Nb₂TaZr (P4/mmm), neutral Zr on the Ta site, 32-atom cell by PBEsol → electronic DOS in a window of about ±0.4 eV centered on the Fermi energy 1.469 states/eV per atom
Ga₅CoIr₆ (Immm) by PBEsol → electronic DOS in a window of about ±0.4 eV centered on the Fermi energy 0.521 states/eV per atom, spin polarisation of the electronic states near the Fermi level -39.18 %, Voigt–Reuss–Hill shear modulus 86.98 GPa, Young's modulus (Voigt–Reuss–Hill average) 234.0 GPa, largest single-site spin moment (m_max) 1.677 Bohr magnetons, ν_VRH 0.345
Ca₁₁Sr (P4/mmm), Y at the Ca position (site 3 of 5), 1 in 22 by mBEEF → electronic DOS in a window of about ±0.4 eV centered on the Fermi energy 1.005 states/eV per atom
6R-TaSe₂ (R3m) by rev-vdW-DF2 → electronic DOS in a window of about ±0.4 eV centered on the Fermi energy 0.555 states/eV per atom
Ti₄La₃LiO₁₂ (Cm), neutral O vacancy (site 8 of 8), 40-atom cell by r²SCAN+rVV10 → electronic DOS in a window of about ±0.4 eV centered on the Fermi energy 0.368 states/eV per atom
InZnLa₂ (P4/mmm), neutral In on the Zn site, 32-atom cell by vdW-DF → electronic DOS in a window of about ±0.4 eV centered on the Fermi energy 0.893 states/eV per atom
AgAu₂Sr₅ (Fmmm) by PBEsol → electronic DOS in a window of about ±0.4 eV centered on the Fermi energy 0.640 states/eV per atom
Al₅CuNi₂ (R3m), neutral Al on the Ni site (6-fold site), 32-atom cell by HSE06 → electronic DOS in a window of about ±0.4 eV centered on the Fermi energy 0.326 states/eV per atom
AlCrTi₄C₂ (P6̄m2), Mg at the Ti position (site 1 of 2), 25% Mg by LDA → electronic DOS in a window of about ±0.4 eV centered on the Fermi energy 0.613 states/eV per atom, spin polarisation of the electronic states near the Fermi level -2.99 %, net spin magnetization integrated over the cell 1.936 Bohr magnetons, largest single-site spin moment (m_max) 1.813 Bohr magnetons
Co2Al2Si (P-3m1), Cd substituting for Al, 1 in 12 by PBEsol → electronic DOS in a window of about ±0.4 eV centered on the Fermi energy 0.606 states/eV per atom
GaAl2N2P (P3m1), neutral P interstitial, 24-atom cell by r2SCAN → electronic DOS in a window of about ±0.4 eV centered on the Fermi energy 0.072 states/eV per atom
Fe3GeTe2 (P63/mmc) by r²SCAN+D3(BJ) → electronic DOS in a window of about ±0.4 eV centered on the Fermi energy 0.498 states/eV per atom, spin polarisation of the electronic states near the Fermi level -0.64 %, largest single-site spin moment (m_max) 2.814 Bohr magnetons; vs expt.: ordered moment 1.625 μB (for Fe, saturation moment per Fe at 0 K)
V6Cr5In (Immm) by r2SCAN → electronic DOS in a window of about ±0.4 eV centered on the Fermi energy 0.860 states/eV per atom
MoTa₄Se₁₀ (Cm) by r²SCAN+D3(BJ) → electronic DOS in a window of about ±0.4 eV centered on the Fermi energy 0.521 states/eV per atom
CuNiLa₂Si₄ (C2), Al at the Si position (site 4 of 4), 1 in 16 by HSE06 → electronic DOS in a window of about ±0.4 eV centered on the Fermi energy 0.262 states/eV per atom
WC-type ZrTe, Ti at the Zr position, 1 in 18 by PBEsol → electronic DOS in a window of about ±0.4 eV centered on the Fermi energy 0.272 states/eV per atom
AlCuRhSc (F4̄3m), Pd at the Rh position, 1 in 8 by r2SCAN → electronic DOS in a window of about ±0.4 eV centered on the Fermi energy 0.504 states/eV per atom
Al₂Ga₃Sr₃ (P2₁/m), neutral Sr self-interstitial, 32-atom cell by r2SCAN → electronic DOS in a window of about ±0.4 eV centered on the Fermi energy 0.311 states/eV per atom
Cu₂NiPt (I4/mmm), Co at the Ni position, 1 in 8 by vdW-DF-C09 → electronic DOS in a window of about ±0.4 eV centered on the Fermi energy 1.292 states/eV per atom, largest single-site spin moment (m_max) 1.766 Bohr magnetons
Ta2N (P-31m) by HSE06 → electronic DOS in a window of about ±0.4 eV centered on the Fermi energy 0.275 states/eV per atom
Ru₄SrSb₁₂ (Im3̄), Ge at the Sb position, 1 in 24 by r²SCAN+D3(BJ)-ATM → electronic DOS in a window of about ±0.4 eV centered on the Fermi energy 0.516 states/eV per atom
Mo2V2S3Te5 (P3m1), neutral Te-on-S antisite (site 3 of 3), 36-atom cell by r²SCAN+rVV10 → electronic DOS in a window of about ±0.4 eV centered on the Fermi energy 0.235 states/eV per atom, spin polarisation of the electronic states near the Fermi level 12.53 %, net spin magnetization integrated over the cell 5.955 Bohr magnetons, largest single-site spin moment (m_max) 1.206 Bohr magnetons
o-MAX AlMo₂TiC₂, Pb at the Mo position, 1 in 16 by SOGGA → electronic DOS in a window of about ±0.4 eV centered on the Fermi energy 0.468 states/eV per atom
Mo₂W₃Ta (P4/mmm), Bi at the W position (next to 4 Mo and 4 W), 1 in 12 by r2SCAN → electronic DOS in a window of about ±0.4 eV centered on the Fermi energy 0.530 states/eV per atom
CrBaS₃ (P6₃/mmc), Yb at the Ba position, 16.7% Yb by PBEsol → electronic DOS in a window of about ±0.4 eV centered on the Fermi energy 0.839 states/eV per atom, spin polarisation of the electronic states near the Fermi level 47.48 %, net spin magnetization integrated over the cell 10.53 Bohr magnetons, largest single-site spin moment (m_max) 1.662 Bohr magnetons
Sn₄GeSi₉ (Cm) by HSE06 → electronic DOS in a window of about ±0.4 eV centered on the Fermi energy 0.135 states/eV per atom
Al₉TaTi₂ (Fmmm), neutral Ti vacancy, 36-atom cell by PBEsol → electronic DOS in a window of about ±0.4 eV centered on the Fermi energy 0.356 states/eV per atom
BaTeSe₂ (P4mm) by HSEsol → electronic DOS in a window of about ±0.4 eV centered on the Fermi energy 0.171 states/eV per atom
A15 Cr by HSE06 → electronic DOS in a window of about ±0.4 eV centered on the Fermi energy 0.396 states/eV per atom
NiAs-type PtSn (P63/mmc), Mn substituting for Pt, 25% Mn by SCAN+rVV10 → electronic DOS in a window of about ±0.4 eV centered on the Fermi energy 0.360 states/eV per atom, spin polarisation of the electronic states near the Fermi level -1.38 %, net spin magnetization integrated over the cell 3.429 Bohr magnetons, largest single-site spin moment (m_max) 3.615 Bohr magnetons
Cr₂Se₃ (P3̄1c), Zn at the Cr position (site 2 of 3), 1 in 16 by SOGGA11 → electronic DOS in a window of about ±0.4 eV centered on the Fermi energy 0.402 states/eV per atom, net spin magnetization integrated over the cell 44.01 Bohr magnetons, largest single-site spin moment (m_max) 2.880 Bohr magnetons
Co₆HfSi₆ (P6/mmm), Fe at the Co position, 5.56% Fe by PBEsol (remark: doubtful: the cells may differ in a second way, such as a distortion that only some of them made, so their differences needn't come from the stated change) → electronic DOS in a window of about ±0.4 eV centered on the Fermi energy 0.555 states/eV per atom